Calculated properties

When NiNbS4 in P-6m2 (-1.2% biaxial strain in the (0001) plane) is calculated with vdW-DF-cx, the computed band gap is 0.00 eV.
When rhombohedral In$_7$N$_5$As$_2$ in R3m is calculated with PET-OMAD-S (machine-learned potential) (remark: without LO-TO splitting), the top optical phonon is 552 cm-1.
When Ca in Im-3m is calculated with r2SCAN+D3(BJ), the volume is 42.5 Å³/atom. In experiments on Ca (Fm-3m), the volume is 43.63 Å³/atom (299 K, diffraction).
We ran r²SCAN on tetragonal Bi$_3$Sr$_2$Cs$_5$ in I4/mmm (remark: doubtful: the gap is so narrow that the bands may be inverted) and found that its hole mass (harmonic mean over directions) is 0.572 m_e.
We ran SCAN on hexagonal Co$_2$PI in P-6m2 (remark: doubtful: it includes the strain energy of another functional's geometry) and found that its energy of formation is 0.18 eV/atom.
When trigonal Pt$_3$Ti$_3$Ge$_2$Si in P3m1 ((0001) in-plane biaxial strain of +0.5%) is calculated with GGA-PBEsol, the computed band gap is 0.88 eV.
We ran rigid-ion Morse (force field) on monoclinic TiSi$_2$O$_6$ in C2 (at p = 2.5 GPa) and found that its volume is 13.3 Å³/atom.
When monoclinic SnAg$_2$Au$_3$ in C2/m is calculated with GGA-PBE, the energy of formation is -0.05 eV/atom.